r2SCAN run on Gd2Hf2O7 (Fd-3m) finished: shear modulus μ = 101 GPa, Young's modulus of elasticity = 257 GPa, transverse contraction ratio = 0.27, density = 8.90 g/cm³, bulk modulus B = 182 GPa, A^U = 0.01
r2SCAN run on BaCoS2 (P-1) finished: shear modulus μ = 24.4 GPa, Young's modulus of elasticity = 63.6 GPa, transverse contraction ratio = 0.30, density = 4.68 g/cm³, bulk modulus B = 53.3 GPa, A^U = 2.4
r2SCAN run on MnSb2Sc (P4/nmm) finished: shear modulus μ = 38.9 GPa, Young's modulus of elasticity = 98.1 GPa, transverse contraction ratio = 0.26, density = 6.37 g/cm³, bulk modulus B = 67.4 GPa, A^U = 0.26
r2SCAN run on Co6PdTi5 (Cmmm) finished: shear modulus μ = 78.6 GPa, Young's modulus of elasticity = 204 GPa, transverse contraction ratio = 0.30, density = 7.38 g/cm³, bulk modulus B = 168 GPa, A^U = 0.38
r2SCAN+U run on Mg3Mn4O7 (Immm) finished: shear modulus μ = 88.6 GPa, Young's modulus of elasticity = 225 GPa, transverse contraction ratio = 0.27, density = 4.66 g/cm³, bulk modulus B = 161 GPa, A^U = 0.20
r2SCAN+U run on CoCrO4 (Pnma) finished: shear modulus μ = 22.7 GPa, Young's modulus of elasticity = 56.3 GPa, transverse contraction ratio = 0.24, density = 3.88 g/cm³, bulk modulus B = 36.4 GPa, A^U = 1.6; vs experiment: CoCrO4 (phase not stated): density = 4 g/cm³ (298 K)
r2SCAN run on In3Sn3Y10 (P-62m) finished: shear modulus μ = 44.3 GPa, Young's modulus of elasticity = 107 GPa, transverse contraction ratio = 0.21, density = 5.66 g/cm³, bulk modulus B = 60.0 GPa, A^U = 0.15
r2SCAN run on CrFe2Ni6 (Fmmm) finished: shear modulus μ = 93.0 GPa, Young's modulus of elasticity = 240 GPa, transverse contraction ratio = 0.29, density = 8.63 g/cm³, bulk modulus B = 189 GPa, A^U = 1.1
r2SCAN run on B24Ca3La (Cmmm) finished: shear modulus μ = 105 GPa, Young's modulus of elasticity = 258 GPa, transverse contraction ratio = 0.24, density = 3.04 g/cm³, bulk modulus B = 162 GPa, A^U = 2.4
r2SCAN run on LaScCo4B4 (P4/mmm) finished: shear modulus μ = 100 GPa, Young's modulus of elasticity = 251 GPa, transverse contraction ratio = 0.25, density = 6.62 g/cm³, bulk modulus B = 165 GPa, A^U = 0.42
r2SCAN run on La5Sn3 (P63/mcm) finished: shear modulus μ = 26.3 GPa, Young's modulus of elasticity = 66.7 GPa, transverse contraction ratio = 0.27, density = 6.27 g/cm³, bulk modulus B = 47.3 GPa, A^U = 0.10
r2SCAN run on ZnGeP2 (P-4m2) finished: shear modulus μ = 55.1 GPa, Young's modulus of elasticity = 136 GPa, transverse contraction ratio = 0.23, density = 4.18 g/cm³, bulk modulus B = 84.8 GPa, A^U = 0.46; vs experiment: ZnGeP2 (I-42d): bulk modulus = 79 GPa (energy-dispersive x-ray diffraction in a diamond anvil cell); ZnGeP2 (chalcopyrite, I-42d): density = 4.17 g/cm³
r2SCAN run on La2Mg4AgAu (Amm2) finished: shear modulus μ = 25.3 GPa, Young's modulus of elasticity = 65.2 GPa, transverse contraction ratio = 0.29, density = 5.65 g/cm³, bulk modulus B = 51.1 GPa, A^U = 0.74
r2SCAN run on F7LaPd (P21/c) finished: shear modulus μ = 23.2 GPa, Young's modulus of elasticity = 58.6 GPa, transverse contraction ratio = 0.27, density = 4.52 g/cm³, bulk modulus B = 38.6 GPa, A^U = 3.4
r2SCAN run on ScZr5 (Cm) finished: shear modulus μ = 45.5 GPa, Young's modulus of elasticity = 116 GPa, transverse contraction ratio = 0.28, density = 5.89 g/cm³, bulk modulus B = 88.2 GPa, A^U = 0.07
r2SCAN+U run on MnO6PtTe (P-31c) finished: shear modulus μ = 63.0 GPa, Young's modulus of elasticity = 163 GPa, transverse contraction ratio = 0.30, density = 7.38 g/cm³, bulk modulus B = 121 GPa, A^U = 0.77
r2SCAN+rVV10 run on BiGe4Te5 (Immm) finished: shear modulus μ = 15.0 GPa, Young's modulus of elasticity = 40.9 GPa, transverse contraction ratio = 0.37, density = 6.86 g/cm³, bulk modulus B = 51.3 GPa, A^U = 32
r2SCAN run on RhIr2Si2 (P-3m1) finished: shear modulus μ = 111 GPa, Young's modulus of elasticity = 290 GPa, transverse contraction ratio = 0.31, density = 12.9 g/cm³, bulk modulus B = 248 GPa, A^U = 0.60
r2SCAN run on ordered CaIr2Ge0.5Si1.5 (P-4m2) finished: shear modulus μ = 51.4 GPa, Young's modulus of elasticity = 139 GPa, transverse contraction ratio = 0.36, density = 9.83 g/cm³, bulk modulus B = 163 GPa, A^U = 0.26
r2SCAN run on HfPd12Sn3 (P4/mmm) finished: shear modulus μ = 68.5 GPa, Young's modulus of elasticity = 181 GPa, transverse contraction ratio = 0.32, density = 11.8 g/cm³, bulk modulus B = 172 GPa, A^U = 0.26
r2SCAN run on Ag2GaBSe4 (I-4) finished: shear modulus μ = 15.4 GPa, Young's modulus of elasticity = 42.8 GPa, transverse contraction ratio = 0.39, density = 5.78 g/cm³, bulk modulus B = 65.1 GPa, A^U = 0.81
r2SCAN run on NaO2Tl (R-3m) finished: shear modulus μ = 43.7 GPa, Young's modulus of elasticity = 113 GPa, transverse contraction ratio = 0.29, density = 8.02 g/cm³, bulk modulus B = 85.7 GPa, A^U = 0.44
r2SCAN run on NNiSiSr (P4/nmm) finished: shear modulus μ = 52.2 GPa, Young's modulus of elasticity = 135 GPa, transverse contraction ratio = 0.30, density = 5.05 g/cm³, bulk modulus B = 110 GPa, A^U = 0.18
r2SCAN+rVV10 run on Ba7AgBi2O2 (I4/mmm) finished: shear modulus μ = 18.5 GPa, Young's modulus of elasticity = 47.2 GPa, transverse contraction ratio = 0.28, density = 6.05 g/cm³, bulk modulus B = 34.7 GPa, A^U = 0.08
r2SCAN run on Sc4Pd2Cu (R-3m) finished: shear modulus μ = 27.8 GPa, Young's modulus of elasticity = 75.6 GPa, transverse contraction ratio = 0.36, density = 5.55 g/cm³, bulk modulus B = 91.3 GPa, A^U = 0.48
r2SCAN+U run on BaF9Fe2Na (P21/c) finished: shear modulus μ = 21.7 GPa, Young's modulus of elasticity = 57.3 GPa, transverse contraction ratio = 0.32, density = 4.22 g/cm³, bulk modulus B = 52.6 GPa, A^U = 0.28
r2SCAN run on YSiF7 (P21) finished: shear modulus μ = 44.3 GPa, Young's modulus of elasticity = 111 GPa, transverse contraction ratio = 0.25, density = 3.74 g/cm³, bulk modulus B = 67.6 GPa, A^U = 1.9
r2SCAN run on InRh3V2 (P4/mmm) finished: shear modulus μ = 91.8 GPa, Young's modulus of elasticity = 240 GPa, transverse contraction ratio = 0.30, density = 9.96 g/cm³, bulk modulus B = 204 GPa, A^U = 0.50
r2SCAN run on Ga2LaNi (Cmcm) finished: shear modulus μ = 39.0 GPa, Young's modulus of elasticity = 102 GPa, transverse contraction ratio = 0.30, density = 7.26 g/cm³, bulk modulus B = 85.1 GPa, A^U = 0.95
r2SCAN run on MnCu4In (P63mc) finished: shear modulus μ = 46.7 GPa, Young's modulus of elasticity = 125 GPa, transverse contraction ratio = 0.34, density = 8.55 g/cm³, bulk modulus B = 127 GPa, A^U = 0.16
r2SCAN run on Ir2NiW (I4/mmm) finished: shear modulus μ = 158 GPa, Young's modulus of elasticity = 410 GPa, transverse contraction ratio = 0.30, density = 19 g/cm³, bulk modulus B = 334 GPa, A^U = 0.58
r2SCAN run on Ag3La4Zn (Pmm2) finished: shear modulus μ = 8.8 GPa, Young's modulus of elasticity = 24.8 GPa, transverse contraction ratio = 0.41, density = 6.91 g/cm³, bulk modulus B = 47.5 GPa, A^U = 5.9